DFT results

BaGe7P12 [#148]; DFT (r2SCAN); average volume per atom: 21.9 A^3/atom
h-BN [P63/mmc]; r2SCAN+rVV10; average volume per atom: 8.9 A^3/atom; vs experiment: volume 9.04 Å³/atom (diffraction)
Mg2TeO5 [C2/c]; DFT (r2SCAN); average volume per atom: 11.1 A^3/atom
MgSiO3 [Pbca]; DFT (r2SCAN); average volume per atom: 10.4 A^3/atom; vs experiment: volume 10.41 Å³/atom (diffraction)